Calculated properties

When Na2NbO2(AsO4) (C2/c) is calculated with r2SCANh (remark: without LO-TO splitting), the ω_max(Γ) is 947 cm-1.
We ran HSE06 on MgS5Zn4 (P3m1) (remark: without LO-TO splitting) and found that its ω_max(Γ) is 417 cm-1.
We ran r2SCAN+U on F6Mg2Mn (P-31m) (remark: without LO-TO splitting) and found that its ω_max(Γ) is 474 cm-1.
When B4O11Sc2Sr2 (P-1) is calculated with r2SCAN0 (remark: without LO-TO splitting), the ω_max(Γ) is 1409 cm-1.
When Ba3In2O6 (I4/mmm) is calculated with r2SCAN (remark: without LO-TO splitting), the ω_max(Γ) is 566 cm-1.
When CoNbSn (F-43m) is calculated with r2SCAN (remark: without LO-TO splitting), the ω_max(Γ) is 254 cm-1.
When CdMg2Se5Zn2 (Imm2) is calculated with HSEsol (remark: without LO-TO splitting), the ω_max(Γ) is 311 cm-1.
We ran HSE06 on barium metatantalate (P-31m) (remark: without LO-TO splitting) and found that its ω_max(Γ) is 786 cm-1.
We ran HSE06 on La2PbTe4 (I-42d) (remark: without LO-TO splitting) and found that its ω_max(Γ) is 126 cm-1.
We ran r2SCAN on wurtz-stannite Cu2MgS4Si (remark: without LO-TO splitting) and found that its ω_max(Γ) is 516 cm-1.
We ran B3LYP on MgBeSn2As4 (I-4) (remark: without LO-TO splitting) and found that its ω_max(Γ) is 454 cm-1.
When KZn4Sb3O12 (R3) is calculated with HSE06 (remark: without LO-TO splitting), the ω_max(Γ) is 730 cm-1.
We ran r2SCANh on wurtzite-stannite copper cadmium germanium sulfide (remark: without LO-TO splitting) and found that its ω_max(Γ) is 401 cm-1. In the lab, Cu2CdGeS4 (Pmn21) shows a highest zone-centre phonon of 388 cm⁻¹ (powder, 295 K, micro-Raman).
We ran r2SCANh on magnesium gallate (P2_1/c) (remark: without LO-TO splitting) and found that its ω_max(Γ) is 772 cm-1. Experimentally, MgGa2O4 (alloy, Fd-3m) has a highest zone-centre phonon of 752.2 cm⁻¹ (Raman).
When α-gadolinium molybdate is calculated with r2SCAN+U (remark: without LO-TO splitting), the ω_max(Γ) is 930 cm-1.
When SrMo3O10 (P21/c) is calculated with r2SCANh (remark: without LO-TO splitting), the ω_max(Γ) is 1022 cm-1.
We ran r2SCAN on silver niobate (Pm-3m) (remark: without LO-TO splitting) and found that its ω_max(Γ) is 500 cm-1.
We ran r2SCANh on Ag2BaS4Sn (I222) (remark: without LO-TO splitting) and found that its ω_max(Γ) is 356 cm-1.
When Ag2GeHgSSe3 (P1) is calculated with r2SCANh (remark: without LO-TO splitting), the ω_max(Γ) is 362 cm-1.
When Cu3ScS3 (R-3) is calculated with r2SCAN (remark: without LO-TO splitting), the ω_max(Γ) is 334 cm-1.
We ran r2SCAN0 on tetragonal barium peroxide (remark: without LO-TO splitting) and found that its ω_max(Γ) is 979 cm-1. Experimentally, it has a highest zone-centre phonon of 843 cm⁻¹ (powder, Raman).
We ran r2SCANh on O4Sn2Ti (P4_2/mbc) (remark: without LO-TO splitting) and found that its ω_max(Γ) is 670 cm-1.
We ran HSE06 on ilmenite-type lithium niobate (R-3) (remark: without LO-TO splitting) and found that its ω_max(Γ) is 810 cm-1. As measured, it has a highest zone-centre phonon of 738 cm⁻¹ (powder, Raman scattering).
We ran r2SCANh on As3Ge2Mg2P (C2) (remark: without LO-TO splitting) and found that its ω_max(Γ) is 369 cm-1.
We ran r2SCAN+U on CuCr2O4 (I41/amd) (remark: without LO-TO splitting) and found that its ω_max(Γ) is 646 cm-1.
When strontium bismuth tantalate (I4/mmm) is calculated with r2SCANh (remark: without LO-TO splitting), the ω_max(Γ) is 794 cm-1.
When AlCa2FeO3P (P4/nmm) is calculated with r2SCAN+U (remark: without LO-TO splitting), the ω_max(Γ) is 762 cm-1.
We ran r2SCANh on lithium lanthanum tungstate (P-1) (remark: without LO-TO splitting) and found that its ω_max(Γ) is 950 cm-1.
We ran r2SCANh on CdS4Zn3 (Pmn2_1) (remark: without LO-TO splitting) and found that its ω_max(Γ) is 338 cm-1.
When Mn5O8 (C2/m) is calculated with r2SCAN (remark: without LO-TO splitting), the ω_max(Γ) is 688 cm-1.
When hibonite (calcium hexaaluminate) is calculated with r2SCAN0 (remark: without LO-TO splitting), the ω_max(Γ) is 920 cm-1.
When CrO(PO4) (P4/n) is calculated with r2SCAN+rVV10 (remark: without LO-TO splitting), the ω_max(Γ) is 1142 cm-1.